DFT results

Q: What does MS1 give for CoZr2Si2 (space group Immm, #71) (remark: doubtful: it includes the strain energy of another functional's geometry)?
A: The ΔHf is -0.8 eV/atom.

Task: estimate the HSE06 result for ordered Rb0.5K0.5Cu2Cl2I (space group Pm, #6) (under biaxial strain of +1.5% in the (100) plane).
Answer: lattice parameter a 7.280 angstrom, b-axis length 5.535 angstrom, cell length c 9.172 angstrom, mass per unit volume 3.757 g cm⁻³, mean nearest-neighbor separation 2.562 angstrom and distance from copper to the closest atom in its first coordination shell 2.378 angstrom

Q: What does SCAN+rVV10 give for Cu2SrSe4 (space group I41/a, #88)?
A: The calculated energy band gap is 0.0 eV.

Q: What does MACE-MPA-0 (machine-learned potential) give for RuPbO3 (space group P21/m, #11) (remark: doubtful: it relaxed to a cell whose proportions differ from the given one's by over 8%)?
A: The ΔHf is -1.1 eV/atom.

Task: estimate the MACE-MPA-0 (machine-learned potential) result for RuNi2Ga (space group P4/mmm).
Answer: lowest zone-center optical phonon frequency (negative if imaginary) 71.58 1/cm

Q: What does LDA give for SnCaSr4S6 (space group C2/m, #12) (remark: doubtful)?
A: The electron effective mass is 0.43 m₀.

Task: estimate the HSE06 result for BaIn2SnO6 (space group R-3) (remark: doubtful: it includes the strain energy of another functional's geometry).
Answer: ΔHf -2.0 eV/atom

Experiment gives unstrained NpNi2 (Fd-3m) a volume of 14.90 Å³/atom (diffraction).
Q: What does PBEsol give for NpNi2 (space group R-3m) (+0.5% uniaxial strain along [0001])?
A: The atomic volume is 14 A^3/atom.